First-principles data

Crystal	Symmetry	System	experiment	Functional	Remark	Cell volume per atom [Å^3/atom]
orthorhombic CrYO₃	-	biaxially strained by -1% in the (001) plane	-	DFT-PBE	not the ground state	11.0
AlIn₂Cu₃O₆	P3̄m1	-	-	DFT-PBEsol	-	12.4
Nb₂ZrHfN₄	Pmm2	biaxially strained by +2% in the (001) plane	-	DFT-PBEsol	-	11.3
SnBiAuPd₃	P3m1	-	-	DFT-PBE	-	19.0
GeTiO4	P-3m1	-	-	MACE-MPA-0 (machine-learned potential)	-	23.1
SnZn₂SiO₆	R3	biaxially strained by +3% in the (0001) plane	-	MACE-MPA-0+D3(BJ) (machine-learned potential)	-	10.8
rock-salt CrN	Fm-3m	-	volume 8.92 Å³/atom (diffraction)	DFT-PBE	not the ground state	8.9
BaSrAu10	P6/mmm	+0.8% uniaxial strain along [0001]	-	DFT-PBEsol	-	21.1
CrPtO₂	R3̄m	-	-	DFT (LDA)	not the ground state	10.7
ordered ZnSe₀.₄Te₀.₆	I4̄m2	-	-	Stillinger-Weber (force field)	-	26.2
α-SnO	-	biaxially strained by +1.2% in the (001) plane	unstrained SnO (P4/nmm): volume 18.13 Å³/atom (296 K, diffraction)	r²SCAN+D3(BJ)	-	17.5
Ni₂CoSi₆	Immm	under uniaxial strain of +3% in the [100] direction	-	MACE-MPA-0 (machine-learned potential)	-	13.4